Calculated properties

Ag12SiGeS2O16 (I-4m2) by HSE -> computed electronic band gap 0.85 eV
CoCuSn2 (P-6m2) by HSE -> computed electronic band gap 0.00 eV
WPtAu (P4/nmm), (100) surface, 5.5 Å film by HSEsol -> computed electronic band gap 0.00 eV
Cu2GaAlTe4 (Fmm2) by SCAN0 -> computed electronic band gap 1.83 eV [experiment: Cu2GaAlTe4 (alloy, I-42d): band gap = 1.42 eV (nanostructure)]
Cs2Sr4BiSbO10 (C2/m) by HSE12 -> computed electronic band gap 3.45 eV
Bi2Te2Se (010) (P2_1/m), 6.5 Å slab by HSE12s (remark: doubtful: the cell's symmetry or starting geometry may have kept it from a lower structure) -> computed electronic band gap 0.89 eV [experiment: bulk Bi2Te2Se (R-3m): band gap = 0.3 eV]
CaCu2O3 (100) (Pmmn), 6.1 Å slab by HSE -> computed electronic band gap 0.00 eV
MgMoO4 (C2/c), sheet, 1 layer by rVV10 -> computed electronic band gap 3.07 eV [experiment: MgMoO4 (C2/m): optical gap = 4.97 eV (the energy at which the edge's Urbach tails converge, from 100 to 500 K, by optical absorption, on a single crystal)]
MgAg2GeSe4 (100) (I-4), 14.8 Å slab by HSE -> computed electronic band gap 1.66 eV
TaCu2Co3Al3 (Amm2) by GGA-PBEsol -> computed electronic band gap 0.00 eV
Mg8Bi (100) (I4/mmm), 19.4 Å slab by r²SCAN -> computed electronic band gap 0.00 eV
RbO3 (P21/c), (010) surface, 11.3 Å film by HSE -> computed electronic band gap 0.53 eV
Lu2Ni2In (100) (P4/mbm), 10.8 Å slab by HISS+SOC -> computed electronic band gap 0.00 eV
double perovskite La2ZnIrO6 (010), 5.7 Å slab by HSE -> computed electronic band gap 1.72 eV
UBi2O6 (10-10) (P-3m1), 10.0 Å slab by HSE -> computed electronic band gap 3.10 eV
Ti2W2C3 (C2/m) by DFT-LDA -> computed electronic band gap 0.00 eV
ordered PbS0.2Te0.8 (11-20) (R-3m), 6.7 Å slab by HSE -> computed electronic band gap 0.37 eV
CeRu4Sn6 (001) (I-42m), 9.7 Å slab by HSE -> computed electronic band gap 0.00 eV
half-Heusler LuPdBi (F-43m) by HSE12s -> computed electronic band gap 0.00 eV
MgZrN2, film with its surfaces parallel to the (001) planes, t_film ≈ 11 Å, surface ∥ parent {11-20}_hex by HSEsol -> computed electronic band gap 2.55 eV
Na3Ca2BiO6 (001) (Fddd), 5.0 Å slab by HSE -> computed electronic band gap 2.89 eV
NbW2Mo (110) (Fm-3m), 6.7 Å slab by HSE -> computed electronic band gap 0.00 eV
scheelite-type BaWO4 (I41/a) by PBE0 -> computed electronic band gap 7.05 eV
CaMgLa4Se3S3 (P2/m) by HSE -> computed electronic band gap 0.00 eV
BaNiSnGe2 (Fmm2) by rMS-RPBEl -> computed electronic band gap 0.00 eV
CoCuInSb (Pmn21) by DFT-LDA -> computed electronic band gap 0.00 eV
InGa3Al2N6 (P31m) by N12-SX -> computed electronic band gap 3.62 eV
Ta3Nb8 (001) (C2/m), 6.2 Å slab by rev-vdW-DF2 -> computed electronic band gap 0.00 eV
ScZr2Ni2 (P4/mbm), (100) surface, 3.6 Å film by GGA-PBEsol -> computed electronic band gap 0.00 eV
Nb5Pt4Cu (110) (P4/mmm), 5.9 Å slab by HSE -> computed electronic band gap 0.00 eV
scheelite gadolinium orthovanadate (001), 11.3 Å slab by GGA-PBEsol -> computed electronic band gap 2.73 eV
MgZn2Te3 (010) (Cc), 13.2 Å slab by HSE -> computed electronic band gap 2.75 eV